compound; space group; method; result; experiment
LaO2SSc; Amm2; r2SCAN meta-GGA; computed smallest direct gap 3.28 eV; -
AgTeTl; Pnma; HSE06 hybrid DFT; computed smallest direct gap 1.22 eV; -
CuMgF5; C2/c; HSE06 hybrid DFT; computed smallest direct gap 3.35 eV; -
chalcostibite CuS2Sb; -; HSE06 hybrid DFT; computed smallest direct gap 1.68 eV; smallest direct gap 1.41 eV (orthorhombic chalcostibite, powder, UV-VIS-NIR diffuse reflectance)
Br3CsSi; R3m; HSE06 hybrid DFT; computed smallest direct gap 1.56 eV; -
Mn3NbO6; P1; HSE06 hybrid DFT; computed smallest direct gap 1.77 eV; -
BrLaO; P4/nmm; HSE06 hybrid DFT; computed smallest direct gap 5.23 eV; optical gap 5.35 eV (powder, diffuse reflectance edge)
FITl; C2/m; HSE06 hybrid DFT; computed smallest direct gap 3.15 eV; -
KO2PdRb; Imm2; HSE06 hybrid DFT; computed smallest direct gap 3.38 eV; -
Nb3Sb2Se5; I-43m; HSE06 hybrid DFT; "computed smallest direct gap 1.49 eV; computed band-gap energy (incl. SOC) 1.31 eV; calculated density 7.53 g/cm^3; E_compound − E_competing phases 125 meV per atom"; -
AgF5Mg; C2/c; HSE06 hybrid DFT; computed smallest direct gap 2.47 eV; -
BKLi2N2; I4/mmm; r2SCAN meta-GGA; computed smallest direct gap 4.33 eV; -
Hf2O5Sn; Amm2; HSE06 hybrid DFT; computed smallest direct gap 3.61 eV; -
Cl2Hg3; I4/mmm; HSE06 hybrid DFT; computed smallest direct gap 2.44 eV; -
Ag2BaS4Si; I-42m; r2SCAN+rVV10; computed smallest direct gap 1.86 eV; smallest direct gap 2.7 eV (powder, diffuse reflectance)
IN9Rb4; P4/mbm; HSE06 hybrid DFT; computed smallest direct gap 5.39 eV; -
F3ISn2; Cmcm; HSE06 hybrid DFT; computed smallest direct gap 3.32 eV; -
Ba3GeHf3S10; P-1; HSE06 hybrid DFT; computed smallest direct gap 1.85 eV; -
CaLi4P2; R-3m; HSE06 hybrid DFT; "computed smallest direct gap 2.79 eV; calculated density 1.87 g/cm^3; E_compound − E_competing phases 3 meV per atom"; -
HfNI; P21/m; HSE06 hybrid DFT; computed smallest direct gap 3.29 eV; -
F6PbRaSr; Imm2; HSE06 hybrid DFT; "computed smallest direct gap 6.71 eV; calculated density 6.33 g/cm^3; E_compound − E_competing phases 19 meV per atom"; -
Na5SrSnSb; R3m; r2SCAN meta-GGA; computed smallest direct gap 0.44 eV; -
Au2Cl7Y; P1; HSE06 hybrid DFT; computed smallest direct gap 1.91 eV; -
BiBr6Cs2In; R-3; HSE06 hybrid DFT; computed smallest direct gap 1.25 eV; -
S3Zr; P21/m; HSE06 hybrid DFT; computed smallest direct gap 2.06 eV; smallest direct gap 2.57 eV (ZrSe3 type, single crystal, E perpendicular to b, optical absorption)
Cs2MoO5Rb2; C2; HSE06 hybrid DFT; computed smallest direct gap 4.23 eV; -
Si3O4NCl; Cm; HSE06 hybrid DFT; computed smallest direct gap 7.05 eV; -
GaO3Sc; P63/mmc; HSE06 hybrid DFT; computed smallest direct gap 4.82 eV; -
LiY2AgS4; P2/m; HSE06 hybrid DFT; computed smallest direct gap 3.09 eV; -
Zr(OH)2F2·5H2O; P2/c; r2SCAN+rVV10; computed smallest direct gap 5.60 eV; -
SiCN; Pbcn; HSE06 hybrid DFT; computed smallest direct gap 1.88 eV; -
C2KN3; Cmcm; HSE06+D3; "computed smallest direct gap 4.50 eV; calculated density 2.26 g/cm^3; E_compound − E_competing phases 43 meV per atom"; -